Simulation summary

[DFT (r2SCAN)] Al3 Fe2 (space group I4/mmm, No. 139): largest spin moment within a sphere = 1.23 μB
[DFT (r2SCAN)] As3 Fe5 Sr1 (space group Cmcm, No. 63): largest spin moment within a sphere = 2.88 μB, best other order less best altermagnet = -27 meV per magnetic atom
[DFT (r2SCAN)] K2La2IrO7 (space group R-3c): largest spin moment within a sphere = 1.16 μB, best other order less best altermagnet = -15 meV per magnetic atom
[DFT (r2SCAN)] MnPd4Pt (space group P2/m): largest spin moment within a sphere = 4.13 μB
[r2SCAN+U] Cs4 Fe1 O4 (space group P21/c, No. 14): largest spin moment within a sphere = 3.08 μB, best other order less best altermagnet = -0.4 meV per magnetic atom
[DFT (r2SCAN)] Pu2C3 (space group I-43d): largest spin moment within a sphere = 4.39 μB, mean spin splitting in the top 1 eV of filled states = 0.008 eV, mean spin splitting in the bottom 1 eV of empty states = 0.009 eV, largest spin polarisation of a current = 0.0 %, best other order less best altermagnet = 14 meV per magnetic atom
[r2SCAN+rVV10] Pt(HF2)F4 (space group C2/m): largest spin moment within a sphere = 0.36 μB
[DFT (r2SCAN)] Cr2 Ge1 Mo1 (space group P42/mmc, No. 131): largest spin moment within a sphere = 2.35 μB, best other order less best altermagnet = -255 meV per magnetic atom
[r2SCAN+U] Cu5O2(SeO3)2Cl2 (space group P21/c): largest spin moment within a sphere = 0.68 μB, mean spin splitting in the top 1 eV of filled states = 0.022 eV, mean spin splitting in the bottom 1 eV of empty states = 0.008 eV, best other order less best altermagnet = 1.7 meV per magnetic atom
[r2SCAN+rVV10] CuC6O4N8H4 (space group P-1, No. 2): largest spin moment within a sphere = 0.68 μB
[r2SCAN+U] La2CoPtO6 (space group R-3): largest spin moment within a sphere = 2.55 μB; vs experimental value: La2CoPtO6 (monoclinic double perovskite, P21/c): ordered moment = 2.8 μB (for Co, 12 K, neutron powder diffraction)
[r2SCAN+U] Bi1 Fe1 O9 Se3 (space group P212121, No. 19): largest spin moment within a sphere = 4.01 μB, mean spin splitting in the top 1 eV of filled states = 0.013 eV, mean spin splitting in the bottom 1 eV of empty states = 0.006 eV, best other order less best altermagnet = 2.7 meV per magnetic atom
[r2SCAN+rVV10] C7H4CoO2S (space group C2/c): largest spin moment within a sphere = 2.31 μB, best other order less best altermagnet = -1.5 meV per magnetic atom
[DFT (r2SCAN)] WFeB4 (space group P-6m2): largest spin moment within a sphere = 1.57 μB
[DFT (r2SCAN)] Cr1 P1 (space group Pnma, No. 62): largest spin moment within a sphere = 2.32 μB, best other order less best altermagnet = -118 meV per magnetic atom
[r2SCAN+U] Ag2 Cl8 Pb1 Pu1 (space group P-1, No. 2): largest spin moment within a sphere = 4.03 μB